{"formula": "ZrHf₂SSe₅", "sg": "#156", "case": "under uniaxial strain of +0.5% in the [0001] direction", "xc": "r²SCAN+rVV10", "mean atomic volume [Å^3/atom]": 25.0}
{"formula": "Na₄SSe", "sg": "#123", "case": "(001)-plane biaxial strain: +1%", "xc": "PBE0@PBE", "calculated min. direct gap [eV]": 3.852}
{"formula": "LaScTa₂O₈", "sg": "#3", "xc": "PBE", "remark": "doubtful", "mh* (harmonic average over directions) [m_e]": 5.372}
{"formula": "YMnAs", "sg": "#63", "xc": "PBE", "largest on-site spin moment [μ_B]": 3.160}
{"formula": "Pb₃Zr₂O₇", "sg": "#139", "xc": "PBE", "heat of formation [eV per atom]": -2.18}
{"formula": "cubic perovskite SrTiO₃", "case": "under uniaxial strain of -1.5% in the [001] direction", "xc": "rigid-ion Morse (force field)", "remark": "without LO-TO splitting", "highest phonon wavenumber at q = 0 (without LO–TO splitting) [1/cm]": 711, "measured": "unstrained SrTiO3 (cubic perovskite, Pm-3m): highest zone-centre phonon = 544 cm⁻¹ (single crystal, 300 K, infrared ellipsometry)"}
{"formula": "InAl3O6", "sg": "Cm", "xc": "PBEsol", "a [Å]": 11.05, "b-axis lattice constant [Å]": 2.970, "unit-cell parameter c [Å]": 6.338, "theoretical density [g/cm3]": 4.837, "average nearest-neighbor distance [Å]": 1.870, "interaxial angle β in the conventional cell [deg]": 105.6}
{"formula": "Cd₆S₃SeTe₂", "sg": "#156", "xc": "LDA", "heat of formation [eV per atom]": -0.52}
{"formula": "CdZn2S3", "sg": "I-4m2", "case": "-2% biaxial strain in the (001) plane", "xc": "PBE+D3", "calculated E_gap [eV]": 1.53}
{"formula": "TiNbAlC", "sg": "P63mc", "xc": "PBEsol", "theoretical density [g/cm3]": 5.365, "average nearest-neighbor distance [Å]": 2.303}
{"formula": "HfCl4", "sg": "P2/c", "case": "+1.5% biaxial strain in the (001) plane, other dimensions held", "xc": "PBE+D3(BJ)", "average nearest-neighbor distance [Å]": 2.377, "minimum distance from Cl to its nearest neighbors [Å]": 2.309, "first-shell Cl bond distance (max.) [Å]": 2.652}
{"formula": "CdP₄", "sg": "#92", "xc": "PET-OMat-S (machine-learned potential)", "mean atomic volume [Å^3/atom]": 21.0, "measured": "CdP4 (P21/c): volume = 20.67 Å³/atom (diffraction)"}